B20 cobalt monosilicide by DFT-r2SCAN -> elastic constant C44 136 GPa, elastic constant C66 136 GPa; vs measured: C44 118.5 GPa (single crystal, 6.5 K, sound velocities)
Pd₂ZrSn in Fm-3m by DFT-PBEsol -> ΔH_f -0.8 eV per atom
CaB3O3(OH)5·4H2O in P21/c by rVV10 -> mean atomic volume 8 Å³/atom
α-titanium in P6₃/mmc by AM05 -> mean atomic volume 17 Å³/atom; vs measured: volume 17.64 Å³/atom (diffraction)
L12 CoPt₃ by BEEF-vdW -> unit-cell parameter a 3.916 Å; vs measured: a = 3.831 Å (ordered Cu3Au type)
ZnCr₂O₄ (zinc chromite) in Fd-3m by r2SCAN+U -> bulk modulus 199 GPa; vs measured: bulk modulus 183.1 GPa (spinel)
stannite copper cobalt tin sulfide by LAK -> local spin moment on Co 2.41 μ_B
MnNi in P4/mmm by vdW-DF-cx -> mean atomic volume 11 Å³/atom; vs measured: volume 11.89 Å³/atom (diffraction)
Sr₂Co₂O₅ in Ima2 by DFT-r2SCAN -> shear modulus (isotropic average) 46.0 GPa, isotropic Young's modulus 120 GPa, Poisson coefficient ν in the isotropic approximation 0.310, elastic constant C11 150 GPa, elastic constant C12 87.1 GPa, elastic constant C13 70.7 GPa
B1 strontium oxide by HSEsol -> bulk modulus 100 GPa; vs measured: bulk modulus 84.4 GPa (240 K, from single-crystal elastic constants)
Al in Fm-3m by rVV10 -> shear modulus (isotropic average) 32.0 GPa, isotropic Young's modulus 84.7 GPa, Poisson coefficient ν in the isotropic approximation 0.322, elastic constant C11 114 GPa, elastic constant C12 61.8 GPa, elastic constant C13 61.8 GPa; vs measured: shear modulus 26 GPa (typical value), Young's modulus 72 GPa (fcc, 293 K), Poisson's ratio 0.345 (isotropic), C11 108 GPa (fcc), C12 62 GPa (fcc)
skutterudite CeOs₄P₁₂ by RPBE -> shear modulus (isotropic average) 117 GPa, isotropic Young's modulus 285 GPa, Poisson coefficient ν in the isotropic approximation 0.218, elastic constant C11 329 GPa, elastic constant C12 88.3 GPa, elastic constant C13 88.3 GPa